formula	symmetry	theory	result	experiment
CoTeO4	P21/c	HSE06	calculated lowest direct bandgap 2.15 eV; crystal density 6.22 g/cm³; energy above the lowest-energy combination of other phases -68 meV/atom	band gap = 2.42 eV (dirutile-type monoclinic, optical absorption spectroscopy)
Tl₃LiO₂	#12	HSE06	calculated lowest direct bandgap 1.38 eV	-
ordered Sr₀.₅Ca₀.₅O₂	#5	HSE06	calculated lowest direct bandgap 5.60 eV; calculated band gap including spin-orbit coupling 5.08 eV	-
ditantalum pentoxide	#59	HSE06	calculated lowest direct bandgap 4.52 eV	Ta2O5 (Amm2): band gap = 4.0 eV (powder, diffuse reflectance)
In₃CuSb₂Te₂	#35	HSE06	calculated lowest direct bandgap 0.58 eV; calculated band gap including spin-orbit coupling 0.42 eV	-
lanthanum monosilicate	#14	HSE06	calculated lowest direct bandgap 6.27 eV; crystal density 5.45 g/cm³; energy above the lowest-energy combination of other phases -35 meV/atom	-
Al₂Ca₄Si₂O₁₁	#5	HSE06	calculated lowest direct bandgap 6.61 eV	-
SnSb₂Te₄	#166	HSE06+D3	calculated lowest direct bandgap 0.22 eV; calculated band gap including spin-orbit coupling 0.18 eV; crystal density 6.81 g/cm³; energy above the lowest-energy combination of other phases 0 meV/atom	density = 6.493 g/cm³ (trigonal, calculated from lattice parameters)
K₂TeOF₄	#63	HSE06	calculated lowest direct bandgap 6.55 eV; calculated band gap including spin-orbit coupling 6.36 eV	-
TlScTiO4	P4/nmm	HSE06	calculated lowest direct bandgap 3.28 eV	-
dicalcium ruthenate	#61	HSE06	calculated lowest direct bandgap 1.29 eV	-
Cd₂BaO₃	#59	HSE06	calculated lowest direct bandgap 2.46 eV; calculated band gap including spin-orbit coupling 1.72 eV	-
sulvanite-type copper tantalum telluride	-	HSE06	calculated lowest direct bandgap 2.28 eV; calculated band gap including spin-orbit coupling 1.67 eV	-
In2SnS	I-42d	HSE06	calculated lowest direct bandgap 0.29 eV	-
Y5ScN6	C2/m	HSE06	calculated lowest direct bandgap 1.58 eV	-
Pb2SbCl	R-3m	HSE06	calculated lowest direct bandgap 0.11 eV; calculated band gap including spin-orbit coupling 0.00 eV; crystal density 7.37 g/cm³; energy above the lowest-energy combination of other phases 10 meV/atom	-